formula  symmetry  case  functional  remark  magnetic moment per atom [μB per atom]  experimental value
B4CoFe2Ni  Pm  Amm2 ordering  TM  -  0.22  -
Cu2MnSSe3Si  Cm  in the Cu2CdSiSSe3 lattice  PBEsol  -  0.62  -
CrZn3  I4/mmm  AFM stacking of FM (001) layers  PBEsol  -  0.00  -
Np2Te5  P42/nmc  +1.5% uniaxial strain along [110]  optB86b-vdW  doubtful: the k-mesh, or the interpolation on it, may be too coarse  0.91  -
Co2V3  P4/mmm  in the V3Ru2 lattice  EV93  -  0.68  -
Ga4Mn5Zn  P4/mmm  +0.8% (001) biaxial strain  r2SCAN  -  1.40  -
CaTiF5  C2/c  -  HSE06  -  0.14  -
manganese carbodiimide  R-3m  -  MN15-L  -  0.00  -
Co5W  Cmmm  -1.2% (001) biaxial strain  PBEsol  -  0.58  -
Mn2Ni2PdPt  P4/mmm  -  MGGAC  -  1.68  -
Fe5Pt4  I4/mmm  AFM stacking of FM (001) layers  PBEsol  -  0.00  -
Ca2FeBiO6  C2/m  -  HSE06  not the ground state  0.50  -
CdF6Mo  R-3  in the MgMoF6 lattice  PBEsol  -  0.25  -
L10 FeNi  P4/mmm  -  rev-vdW-DF2+SOC  -  1.55  Fe0.5Ni0.5 (alloy, Fm-3m): saturation moment per atom 1.65 μB (magnetisation)
BaMnO6SrZr  F-43m  moments aligned in the same direction  v2-sregTM  -  0.30  -
manganese tetraboride  Immm  -  PBEsol  -  0.11  -
MnNi14Sn  P4/mmm  -  r2SCAN  -  0.76  -
VCrB4  Pmma  -  HSE12s  -  0.47  -
CrPt  P4/mmm  ε_[001] = -1%, uniaxial  r2SCAN+SOC  -  0.00  -
Cl6CrInSn  P3  sheared by +1.5% between the [1-100] and [11-20] axes  HSE06  -  0.33  -
GeSeU  I4/mmm  -  LDA  -  0.54  -
Co2HfIn2Ir2Zr  P-4m2  -1.6% (001) biaxial strain  PBEsol  -  0.23  -
CoCu2Pt2  P-3m1  ε_[0001] = +2.4%, uniaxial  PBEsol+SOC  -  0.42  -
Co2AuSn  P4/mmm  -1% biaxial strain in the (100) plane  PBEsol  -  0.30  -